DFT results

We ran HSE06+D3 on Ce3Al (space group P63/mmc) and found that its E_form is -0.32 eV/atom. Experimentally, Ce3Al (P63/mmc) has a formation enthalpy of -110 kJ/mol (give or take 0.02, at 300 K, by direct isoperibol calorimetry). When CaC2-type gadolinium dicarbide is calculated with B3LYP, the site-resolved spin magnetic moment of Gd is 6.96 μ_B. We ran BLYP on ThSi2 (space group P6/mmm) and found that its lattice parameter a is 4.211 Å and its cell length c is 4.238 Å. In the lab, it shows a = 4.136, c = 4.126 Å (X-ray diffraction). We ran vdW-DF2 on BaV₂O₆·H₂O (space group P2₁2₁2₁, orthorhombic) and found that its K0 is 33 GPa.